When orthorhombic Ta₂AuAg [Pmmm, #47] is calculated with DFT-PBEsol (remark: doubtful: it includes the strain energy of another functional's geometry), the energy of formation is 0.1 eV/atom.
When orthorhombic CuInAl [Amm2, #38] (uniaxial strain ∥ [100]: +0.5%) is calculated with CHGNet 0.3.0 (machine-learned potential) (remark: doubtful: it relaxed to a cell whose proportions differ from the given one's by over 8%), the volume is 18 Å³/atom.
We ran DFT (LDA) on Ni4B3 [C2/c] (-2% biaxial strain in the (001) plane) and found that its calculated band gap is 0.0 eV.
We ran r²SCAN+rVV10 on tetragonal Ti₂TaMoAl₁₂ [P4/mmm, #123] (under +4.5% shear between [110] and [001]) and found that its calculated band gap is 0.0 eV.
When rhombohedral SnBi₂Te₄ [R3̄m, #166] is calculated with LDA (VWN), the calculated smallest direct gap is 0.313 eV.
When trigonal Pd₂CoNi [P3m1, #156] is calculated with DFT-PBEsol, the density is 10.75 g/cm³, the mean distance to the nearest neighbour is 2.496 Å, the lattice constant a is 2.649 Å, the lattice constant c is 8.399 Å and the mean distance from the Pd site to its 12 nearest neighbours is 2.676 Å.
When wurtzite SiC (biaxial ε_∥ = +1.5%, (0001) plane) is calculated with EDIP (force field), the volume is 11 Å³/atom. Experiment gives unstrained SiC (P63mc) a volume of 10.34 Å³/atom (diffraction).
We ran DFT-PBE on rhombohedral InAlSb₂ [R3m, #160] and found that its volume is 33 Å³/atom.
We ran r²SCAN+D3(BJ) on a sheet of GaTe and found that its electron affinity is 3.7 eV.
When trigonal HfZrVN₃ [P3̄m1, #164] (P3̄m1-type order, 33% pairs of dissimilar atoms) is calculated with DFT (LDA) (remark: doubtful), the energy relative to the P3m1 order is 0.135 meV/atom.
We ran DFT-r2SCAN on spinel Na₂MoO₄ (+2% equibiaxial strain in (001), other strain components zero) and found that its static permittivity is 7. In experiments on unstrained Na2MoO4 (α, Fd-3m), the static permittivity is 4.1 (ceramic, at 13.394 GHz, sintered at 660 °C).
When cubic Li₃Bi [Fm3̄m, #225] is calculated with revPBE+D3(BJ), the lowest optical phonon at the zone centre (negative if imaginary) is 224.4 cm⁻¹.
We ran r²SCANh on trigonal Ga₂AsSb [P3m1, #156] (biaxial ε_∥ = +2%, (0001) plane) (remark: doubtful: it includes the strain energy of another functional's geometry) and found that its energy relative to the unstrained cell is 19.71 meV/atom.
We ran PBE+U on trigonal FeHg₂F₆ [P3̄m1, #164] and found that its largest spin moment on one atom is 4.410 μB.
We ran DFT-PBEsol on Cs2TiCl3Br3 [R3m] (at 4.5 GPa) and found that its lowest optical phonon at the zone centre (negative if imaginary) is 62.59 cm⁻¹ and its mean electronic relative permittivity is 4.821.
We ran DFT-r2SCAN on orthorhombic Hf₃ZrO₈ [Amm2, #38] (biaxial ε_∥ = +1.6%, (100) plane) and found that its energy relative to the unstrained cell is 4.577 meV/atom and its mean in-plane stress, positive in tension is 4.335 GPa.
We ran DFT-PBEsol on monoclinic GaAl₃AsSb₃ [Cm, #8] (biaxial ε_∥ = +2%, (100) plane) and found that its volume is 28 Å³/atom.
When BaPbHf2O6 [P4/mmm] (-1.6% biaxial strain in the (001) plane) is calculated with HSE06@PBE, the calculated band gap is 4.8 eV.
When Mg3Pb3Zn2S8 [C2/m] is calculated with DFT-PBE, the hole mass (harmonic mean over directions) is 0.369 m_e.
We ran DFT-PBE on tetragonal Cd₂SSe [P4/mmm, #123] and found that its volume is 22 Å³/atom.
When monoclinic TiTaSi₂ [Pm, #6] is calculated with DFT-PBEsol (remark: doubtful: it includes the strain energy of another functional's geometry), the energy of formation is -0.5 eV/atom.
When monoclinic Cs₂O₆IBr [Cm, #8] (biaxial ε_∥ = -1%, (001) plane) is calculated with PBE0@PBE, the calculated band gap is 5.1 eV.
We ran DFT-PBE on δ-WN [P6̄m2, #187] and found that its lowest optical phonon at the zone centre (negative if imaginary) is 448.3 cm⁻¹.
When Mn3CoNi8 [P4/mmm] is calculated with DFT (LDA), the energy of formation is 0.0 eV/atom.
We ran HSE06@PBE on trigonal Ga₃P₂As [P3m1, #156] (under +3% shear between [112̄0] and [0001]) and found that its calculated smallest direct gap is 2.045 eV.
We ran PBE+D3(BJ) on monoclinic Hg₃S₂Se [C2, #5] (biaxial ε_∥ = -1%, (001) plane) and found that its energy relative to the unstrained cell is 0.634 meV/atom and its mean in-plane stress, positive in tension is -0.394 GPa.
When TiTaRu2 [P4/mmm] (+1% uniaxial strain along [001]) is calculated with DFT-PBEsol, the volume is 15 Å³/atom.
When trigonal GaAl₂P₃ [P3m1, #156] (-1.5% equibiaxial strain in (112̄0), other strain components zero) is calculated with DFT-PBEsol, the hole mass (harmonic mean over directions) is 0.298 m_e, the energy relative to the unstrained cell is 6.330 meV/atom and the mean in-plane stress, positive in tension is -3.330 GPa.
When tetragonal Ag₂MgGeS₄ [I4̄, #82] is calculated with PBE+D3(BJ), the volume is 22 Å³/atom.
We ran DFT-PBEsol on orthorhombic LaBi₂ [Cmce, #64] (biaxial ε_∥ = -2%, (010) plane) and found that its longest distance from La to its first shell of neighbours is 3.493 Å and its strain normal to the (010) plane is 1.057 %.
We ran DFT (LDA) on PbGa2O4 [Cc] (+1.5% biaxial strain in the (001) plane, other dimensions held) and found that its calculated band gap is 3.4 eV.
We ran MEAM (force field) on B2 FeAl (biaxial ε_∥ = +2%, (001) plane) and found that its volume is 13 Å³/atom. In experiments on unstrained FeAl (Pm-3m), the volume is 12.32 Å³/atom (diffraction).